Computed values

Within r²SCAN, Al3Ba [Pmmm, no. 47] is found to have a largest atomic moment of 0.06 μB, a magnetisation of 0.02 T and a size of the spin polarisation at Fermi level of 5 %.

Within r2SCAN+U, La2LiMnO6 [R-3, no. 148] is found to have a largest atomic moment of 2.54 μB, a magnetisation of 0.20 T, a size of the spin polarisation at Fermi level of 100 % and a lead of parallel spins over the best other order of 33 meV per magnetic atom.

Within r²SCAN, Sb2U [P4/nmm, no. 129] is found to have a largest atomic moment of 2.30 μB, a magnetisation of 0.00 T, a size of the spin polarisation at Fermi level of 0.0 % and a lead of parallel spins over the best other order of -79 meV per magnetic atom. When Sb2U (P4/nmm) is measured, the ordered moment is 1.88 μB (for U).

Within PBE, URuAl [P-62m] is found to have a largest atomic moment of 1.53 μB, a magnetisation of 0.37 T, a size of the spin polarisation at Fermi level of 56 % and a lead of parallel spins over the best other order of 32 meV per magnetic atom.

Within r²SCAN, EuIn2Ni [Cmcm, no. 63] is found to have a largest atomic moment of 6.78 μB, a magnetisation of 0.93 T, a size of the spin polarisation at Fermi level of 47 % and a lead of parallel spins over the best other order of 12 meV per magnetic atom.

Within r²SCAN, KS2Zr2 [P-3m1, no. 164] (remark: the magnetic order is undecided) is found to have a largest atomic moment of 0.08 μB, a magnetisation of 0.04 T, a size of the spin polarisation at Fermi level of 45 % and a lead of parallel spins over the best other order of 0.0 meV per magnetic atom.

SrLaAl4 [Imm2] was studied in r²SCAN, where its largest atomic moment equals 0.19 μB, its magnetisation equals 0.08 T and its size of the spin polarisation at Fermi level equals 61 %.

AuCuZr [I4mm, no. 107] was studied in r²SCAN (remark: the magnetic order is undecided), where its largest atomic moment equals 0.20 μB, its magnetisation equals 0.08 T, its size of the spin polarisation at Fermi level equals 30 % and its lead of parallel spins over the best other order equals -1 meV per magnetic atom.